Computed values

compound	space group	case	method	remark	computed band gap [eV]	experiment
Ti3Se4	C2/m	(010) surface, 3.5 Å film	HSE06	doubtful	0.42	bulk Ti3Se4 (C2/m): band gap 0 eV (metallic, no gap)
NbS2	P-6m2	sheet, 4 layers	HSEsol	-	0.00	bulk NbS2 (P63/mmc): band gap 0 eV (a metal, no gap)
calcium zirconate(010) surface	Cmcm	t<sub>film</sub> = 15.5 Å	HSE06	-	2.67	-
NaAcPb2S4	I4/mmm	(100) surface, 8.9 Å film	PBEsol	-	1.09	-
Bi<sub>3</sub>PS<sub>3</sub>(010) surface	P2<sub>1</sub>/m	t<sub>film</sub> = 10.2 Å	r2SCAN	-	0.26	-
NaPSe<sub>3</sub>(100) surface	P-1	t<sub>film</sub> = 17.6 Å	HSE06	-	2.29	-
ordered Cd<sub>0.75</sub>Zn<sub>0.25</sub>O	Cmmm	-	r2SCAN	-	0.00	Cd0.75Zn0.25O (alloy, Fm-3m): optical gap 2.8 eV
tungsten molybdenum selenide (WMo<sub>2</sub>Se<sub>6</sub>)	Cm	-	HSE06@PBE	-	1.34	-
RhPdAs	-	(10-10) film, about 11 Å thick (on the ordered crystal's own axes), with Cu for the outermost Pd	HSE06	-	0.00	-
intermetallic TiPt<sub>2</sub>Al	-	(110)-oriented film, thickness ≈ 8 Å, Sn substituted for the outermost Al	HSE06	-	0.00	-
lanthanum copper fluoride (LaCu<sub>2</sub>F<sub>6</sub>)	C2/m	(110) face, t<sub>film</sub> = 3.7 Å	WC	-	0.19	-
TiMnSb	P4/nmm	(100) surface, 10.2 Å film	PBEsol	doubtful	0.00	-
NbW2S3Te3	Cm	sheet, 1 layer	TASK	-	0.00	-
intermetallic YPt<sub>2</sub>Cu(100) surface	I4/mmm	t<sub>film</sub> = 4.1 Å	PBEsol	-	0.00	-
cesium silver gold fluoride (Cs<sub>2</sub>AgAuF<sub>6</sub>)	I4/mmm	-	HSEsol	-	2.00	-
intermetallic Mg<sub>3</sub>Ag<sub>2</sub>Ga<sub>9</sub>	C2/m	-	HSE12	-	0.00	-
MgCaLiNaBr<sub>6</sub>	R3	-	evGW0@r2SCAN	-	7.11	-
Zn<sub>4</sub>MgS<sub>4</sub>Te(11-20) surface	R3m	t<sub>film</sub> = 5.9 Å	HISS	-	3.44	-
intermetallic Ba<sub>2</sub>MgAu	R3m	-	vdW-DF-C09	-	0.00	-
copper zirconium sulfide (Cu<sub>4</sub>ZrS<sub>4</sub>)	I-42m	(001) face, t<sub>film</sub> = 10.7 Å	HSE06	-	2.25	-
TaAs2	C2/m	(010) surface, 6.7 Å film	PBEsol	-	0.00	-
Zr<sub>2</sub>AsN(110) surface	P4/mmm	t<sub>film</sub> = 7.6 Å	rev-vdW-DF2	-	0.00	-
intermetallic Mg<sub>3</sub>Ga	P-6m2	-	HISS	-	0.00	-
intermetallic Pt<sub>4</sub>Cu(101) surface	I4/m	t<sub>film</sub> = 9.8 Å	PBEsol	-	0.00	-
YS	-	(001) film, about 11 Å thick, with Mn for the outermost Y	HSE06	-	0.00	-
intermetallic Ba<sub>2</sub>Mg<sub>6</sub>In(100) surface	C2/m	t<sub>film</sub> = 21.2 Å	HSE06	-	0.00	-
mercury phosphide (HgP<sub>2</sub>)	Cm	(11-20) face, t<sub>film</sub> = 10.0 Å	HSE06	-	0.00	-
CoNiSi	Pnma	(001) surface, 14.0 Å film	HSE06	-	0.00	-
SnBe<sub>2</sub>SiP<sub>4</sub>(100) surface	I-4	t<sub>film</sub> = 10.5 Å	HSE06	-	0.25	-
intermetallic TiNi<sub>3</sub>Al<sub>4</sub>(100) surface	I4/mmm	t<sub>film</sub> = 7.7 Å	HSEsol	-	0.00	-
Au3In2Sb	Cmcm	-	r2SCAN	-	0.00	-
lanthanum tantalate(101) surface	I4<sub>1</sub>/a	t<sub>film</sub> = 9.7 Å	vdW-DF-C09	-	4.24	-